First-principles data

crystal & space group & system & theory & remark & highest zone-center phonon frequency [cm⁻¹] & expt. \\
\hline
CaMg2Sb2 & P-3m1 & -1.5% biaxial strain in the (0001) plane & DFT-PBEsol & without LO-TO splitting & 251 & - \\
BaCu2Se2 & I4/mmm & - & DFT-PBEsol & without LO-TO splitting & 184 & - \\
α-magnesium antimonide & - & at 1 GPa & DFT-PBEsol & without LO-TO splitting & 251 & - \\
TiWIrAl & F$\bar{4}$3m & - & PET-MAD-S 1.6 (machine-learned potential) & without LO-TO splitting & 304 & - \\
palladium(II) selenide & P6$_3$/mmc & - & DFT-PBEsol & without LO-TO splitting & 191 & - \\
C40 niobium disilicide & P6$_4$22 & - & DFT-PBEsol & without LO-TO splitting & 398 & - \\
hexagonal close-packed titanium & - & -1.6% biaxial strain parallel to (0001) & DFT-PBEsol & without LO-TO splitting & 197 & - \\
aluminum antimonide & F$\bar{4}$3m & - & vdW-DF-C09 & without LO-TO splitting & 319 & highest zone-centre phonon = 319 cm⁻¹ (infrared reststrahlen reflectivity) \\
TiMoC & P3m1 & - & DFT (r2SCAN) & without LO-TO splitting & 659 & - \\
Ru$_3$Al & Immm & - & PET-OMat-S (machine-learned potential) & without LO-TO splitting & 390 & - \\
Heusler YCu$_2$In & Fm$\bar{3}$m & - & DFT-PBEsol & without LO-TO splitting & 192 & - \\
AlB2-type TiB2 & P6/mmm & - & DFT-PBEsol & without LO-TO splitting & 900 & - \\